According to LDA (VWN), CaMn2Sb2 (calcium manganese antimonide) [P-3m1] (biaxial ε∥ = +3%, (0001) plane) (remark: not the ground state) has a N(E) within ~0.2 eV of EF of 1.205 states/eV per atom, a spin polarization around the Fermi energy of -46.62 % and a largest single-site spin moment (m_max) of 2.884 Bohr magnetons. Experiment gives unstrained CaMn2Sb2 (trigonal CaAl2Si2-type, P-3m1) an ordered moment of 2.8 μB (for Mn, neutron diffraction).

At the DFT-PBEsol level, delafossite CoPtO2 (-1.5% axial strain in the [0001] direction) (remark: without LO-TO splitting) shows a highest Γ-point phonon frequency of 744 cm^-1. Measurements on unstrained CoPtO2 (delafossite, R-3m) find a highest zone-centre phonon of 728 cm⁻¹ (A1g, highest of Raman-active modes only, Raman scattering).

At the PET-OMAD-S (machine-learned potential) level, TaTiSi3C5 [Cm] (+1% uniaxial strain along [001]) shows a volume of 11.7 Å3/atom.

According to DFT-PBEsol, the Nb-Co compound Nb2Co7 [C2/m] (+1.6% (100) biaxial strain, out-of-plane dimension fixed) has a N(E) within ~0.2 eV of EF of 1.463 states/eV per atom, a spin polarization around the Fermi energy of -50.48 %, a largest single-site spin moment (m_max) of 1.027 Bohr magnetons and an avg. in-plane stress (+ = tension) of 7.360 GPa.

According to DFT-HSE06, MoP [P-6m2] has a N(E) within ~0.2 eV of EF of 0.289 states/eV per atom and an average vF of 7.854 10⁵ m/s.

At the rev-vdW-DF2 level, α-As2Te3 (+2% axial strain in the [001] direction) (remark: doubtful: the gap is so narrow that the bands may be inverted) shows a hole effective mass (harmonic mean over directions) of 0.140 m_0. As measured, unstrained As2Te3 (C2/m) has a hole mass of 0.5 m_e.

According to MACE-MPA-0 (machine-learned potential), the Co-Pt-Pd compound CoPtPd2 [Pmm2] has a lowest Γ-point phonon frequency excluding acoustic modes (imaginary reported as negative) of 86.05 cm^-1.

According to DD-r2SCANH, cubic NO2 has a calculated band gap of 6.58 eV.